First-principles data

Formula, Space group, Case, Functional, Result, lab value
VAu4, "I4/mmm, tetragonal", -, HSE, bulk modulus K 160 GPa, -
wurtzite cadmium(II) telluride, -, -, PBEsol+D3(BJ), cell volume per atom 33.1 Å³ per atom, CdTe (F-43m): volume 34.01 Å³/atom (diffraction)
Mg3BN3, P4/mmm, started as Pmmm, r²SCAN, mass density 2.798 g/cm³; average nearest-neighbor distance 1.751 Å; lattice parameter a 3.085 Å; c-axis lattice parameter 7.842 Å; shortest distance between magnesium and a neighbouring atom 2.017 Å, "Mg3BN3 (tetragonal, high-pressure phase): density 2.75 g/cm³"
Cu3Ir, I4/mmm, -, HSE, bulk modulus K 185 GPa, -
CoPt3Al4, "R3, rhombohedral", at 4.5 GPa, GGA-PBEsol, cell volume per atom 13.5 Å³ per atom, -
Li2SiS3, Cc, -, HSEsol+SOC, calculated smallest direct gap 4.142 eV, -
Na4HCl2Br, P2/m, -, PET-OMAD-S+D3(BJ) (machine-learned potential), lowest zone-centre optic mode frequency (negative when imaginary) 66.47 cm^-1, -
LN-type zinc metatitanate, -, -, DD-r²SCANH, calculated smallest direct gap 5.035 eV, ZnTiO3 (R-3): band gap 3.06 eV